Formula	Symmetry	expt.	Functional	Result
HgSO4	Pmn21, No. 31	a = 6.572, b = 4.778, c = 4.812 Å (diffraction, on the paper's own axes)	BLYP	a 6.504 Å; b-axis length 5.337 Å; unit-cell parameter c 5.347 Å
skutterudite CeOs4P12	-	optical gap 0.3 eV (filled skutterudite, optical)	HSEsol	computed electronic band gap 0.14 eV
TbN	Fm-3m, No. 225	bulk modulus 176 GPa (high-pressure X-ray powder diffraction to 43 GPa)	PET-OMat, Reuss's bound at 300 K, on a structure that the potential relaxed and DFT didn't	bulk modulus B_0 149 GPa
ReB4	P63/mmc, No. 194	-	rVV10	V/N 8.2 Å3/atom